DFT results

Compound & Space group & System & measured & Method & Remark & Result \\
\hline
ScTe & P63/mmc & +2% biaxial strain in the (0001) plane & unstrained ScTe (P63/mmc): volume = 24.71 Å³/atom (293 K, diffraction) & DFT-LDA & - & atomic volume 24.0 Å^3/atom \\
CaSnSeO$_{6}$ & P312 & - & - & r²SCAN & - & single-crystal elastic constant C13 56.08 GPa; single-crystal elastic constant C33 124.8 GPa; single-crystal elastic constant C44 47.40 GPa; ν (Hill average) 0.283; speed of sound (longitudinal, polycrystalline) 6.280 km/s; polycrystalline transverse sound velocity 3.456 km/s \\
CoTi2S4 & C2/m & at 2 GPa & - & GFN1-xTB (tight binding) & doubtful: it relaxed to a cell whose proportions differ from the given one's by over 8% & D(E) averaged from about 0.2 eV below to about 0.2 eV above E$_{F}$ 1.768 states/eV per atom \\
CoCu$_{3}$Al$_{4}$ & P4/mmm & - & - & GGA-PBEsol & - & D(E) averaged from about 0.2 eV below to about 0.2 eV above E$_{F}$ 0.330 states/eV per atom; spin polarisation in the vicinity of the Fermi level -9.46 %; maximum local spin moment 0.316 μ_B \\